PdCoNi4 in Pmmm, #47 | GGA-PBEsol | mean atomic volume 11 Å3/atom
MoPt3 in Pm-3m, #221, (001) plane strained biaxially by +0.75% | GGA-PBEsol | mean atomic volume 15 Å3/atom
Sc4Ag2MgAl in R-3m, #166, ε_[11-20] = +0.75%, uniaxial | PET-OMat-S (machine-learned potential) | mean atomic volume 21 Å3/atom
GaNbO4 in C2/m, +1.5% uniaxial strain along [100] | GGA-PBEsol | mean atomic volume 13 Å3/atom; vs lab value: unstrained GaNbO4 (C2): volume = 12.59 Å³/atom (diffraction)
BaCo3Ni2 in P6/mmm, #191 | GGA-PBEsol | mean atomic volume 15 Å3/atom
Gd3Si2P4 in C2/c | PBE+U | mean atomic volume 22 Å3/atom
In4AlPBi4 in Imm2, #44 | r²SCAN | mean atomic volume 34 Å3/atom
TiIr7 in Fm-3m, #225 | GGA-PBEsol | mean atomic volume 14 Å3/atom
TaPt6Pb in Cmmm, P4/mmm order | GGA-PBEsol | mean atomic volume 16 Å3/atom
Ag3GeS4 in Pmn21, #31 | MACE-MPA-0 (machine-learned potential) | mean atomic volume 23 Å3/atom
TiO in P-62m | r²SCAN | mean atomic volume 10 Å3/atom; vs lab value: TiO (Fm-3m): volume = 9.89 Å³/atom (diffraction)
tetragonal BaYFe4O7 | GGA-PBEsol | mean atomic volume 13 Å3/atom
LaYMgAl in P4mm, #99 | GGA-PBEsol | mean atomic volume 26 Å3/atom
C2H14F4O5SeZr in P-1 | rVV10 | mean atomic volume 10 Å3/atom
InGa7Se5S3 in P3m1, -1.5% biaxial strain in the (0001) plane | r2SCAN+D3(BJ) | mean atomic volume 23 Å3/atom
As2S2Se in Immm, #71 | r²SCAN | mean atomic volume 22 Å3/atom